DFT results

RPBE+U gives MgZnSe2 (R3m) a lowest zone-centre optic mode frequency (negative when imaginary) of 55.37 cm-1.
DFT-PBEsol gives tungstia (WO3) (Pm-3m) (+2.4% strain applied along the [111] axis) a lowest zone-centre optic mode frequency (negative when imaginary) of -272.5 cm-1.
MACE-MPA-0+D3(BJ) (machine-learned potential) predicts that trigonal tellurium (P3121) (+2% strain applied along the [11-20] axis) (remark: doubtful: it relaxed to a cell whose proportions differ from the given one's by over 8%) has a lowest zone-centre optic mode frequency (negative when imaginary) of 66.05 cm-1.
DFT-PBEsol predicts that ordered Sn0.125Si0.875C (P3m1) (-3% strain applied along the [0001] axis) has a lowest zone-centre optic mode frequency (negative when imaginary) of 76.46 cm-1, an average electronic part of the relative permittivity of 7.455, a polarization-averaged long-wavelength refractive index of 2.730 and a signed birefringence (n_ε − n_ω) of 0.046.
PBE+D3(BJ) predicts that ordered MgS0.5Te0.5 (P3m1) has a lowest zone-centre optic mode frequency (negative when imaginary) of 59.16 cm-1.
PET-OMat-S (machine-learned potential) predicts that TaIrCoAl (P4mm) has a lowest zone-centre optic mode frequency (negative when imaginary) of 114.3 cm-1.
DFT-PBE gives ordered AlAs0.5Sb0.5 (R3m) a lowest zone-centre optic mode frequency (negative when imaginary) of 60.18 cm-1.
PET-MAD-S 1.6 (machine-learned potential) predicts that GaB3N2P2 (Amm2) has a lowest zone-centre optic mode frequency (negative when imaginary) of 168.5 cm-1.
DFT-r2SCAN predicts that Ga2NP (P3m1) (+1.2% strain applied along the [0001] axis) has a lowest zone-centre optic mode frequency (negative when imaginary) of 98.28 cm-1.
PET-OMAD-S (machine-learned potential) predicts that Ga2Al2N3P (Pm) has a lowest zone-centre optic mode frequency (negative when imaginary) of 114.5 cm-1.
PET-OMAD-S (machine-learned potential) gives nickel disilicide (NiSi2) (Fm-3m) (-2% strain applied along the [111] axis) a lowest zone-centre optic mode frequency (negative when imaginary) of 305.8 cm-1.
PET-OMat-S (machine-learned potential) gives In3AlGa2As6 (P31m) a lowest zone-centre optic mode frequency (negative when imaginary) of 46.62 cm-1.
rigid-ion Morse (force field) predicts that Cu2O (Pn-3m) (+2.4% biaxial strain in the (001) plane, other dimensions held) has a lowest zone-centre optic mode frequency (negative when imaginary) of 55.60 cm-1.
PBE+D3(BJ) gives ordered GaP0.5Sb0.5 (P-4m2) (+3% equibiaxial strain in (001), other strain components zero) a lowest zone-centre optic mode frequency (negative when imaginary) of 72.23 cm-1.
MACE-MPA-0 (machine-learned potential) predicts that Mn2CoAuGe2 (P-6m2) (remark: not the ground state) has a lowest zone-centre optic mode frequency (negative when imaginary) of -96.92 cm-1.
PBE+D3(BJ) predicts that ordered InP0.5As0.25Sb0.25 (P-4m2) ((001) in-plane biaxial strain of +0.75%) has a lowest zone-centre optic mode frequency (negative when imaginary) of 51.95 cm-1.
DFT-PBEsol gives PtAg3 (Pm-3m) ((001) in-plane biaxial strain of +1.5%) a lowest zone-centre optic mode frequency (negative when imaginary) of 107.3 cm-1.
PBE+D3(BJ) gives ordered W0.5Mo0.5STe (P-6m2) a lowest zone-centre optic mode frequency (negative when imaginary) of 30.69 cm-1.
PBE+D3(BJ) predicts that HfTaSe4 (P2/m) has a lowest zone-centre optic mode frequency (negative when imaginary) of 77.38 cm-1.
DFT-PBEsol predicts that RbNaH2O2 (Pm) has a lowest zone-centre optic mode frequency (negative when imaginary) of -167.2 cm-1 and an average electronic part of the relative permittivity of 2.331.
GFN1-xTB (tight binding) gives Sn4Ge7Si (P3m1) a lowest zone-centre optic mode frequency (negative when imaginary) of 21.59 cm-1.
MACE-MPA-0 (machine-learned potential) gives CoAuTl3 (P3m1) a lowest zone-centre optic mode frequency (negative when imaginary) of 34.85 cm-1.
DFT-PBEsol gives Li2O (Fm-3m) a lowest zone-centre optic mode frequency (negative when imaginary) of 450.5 cm-1, an average electronic part of the relative permittivity of 2.956, a polarization-averaged long-wavelength refractive index of 1.719 and a signed birefringence (n_ε − n_ω) of 0.000. In experiments on it, the electronic permittivity is 2.68 (infrared reflectivity) and the refractive index is 1.644 (at 589.3 nm, 293 K).
MACE-MPA-0 (machine-learned potential) predicts that Sr2SbNbO6 (Pmm2) (remark: doubtful: it relaxed to a cell whose proportions differ from the given one's by over 8%) has a lowest zone-centre optic mode frequency (negative when imaginary) of -110.5 cm-1.